DFT results

compound	space group	case	theory	remark	calculated lowest direct bandgap [eV]	observed
ZnSnO3	No. 12	-	PBE+D3	-	0.582	ZnSnO3 (R-3): optical gap = 3.7 eV (at an unstated temperature, by optical absorption)
BeBrCl	Ima2	+2% uniaxial strain along [001], other dimensions held	GLLB-SC	-	9.434	-
LiScF4	No. 65	under 1 GPa	DFT-PBEsol	-	5.968	-
trigonal Te	-	-	PBE+D3	doubtful: the gap is so narrow that the bands may be crossed or inverted	0.107	band gap = 0.32 eV (trigonal, quoted from earlier literature)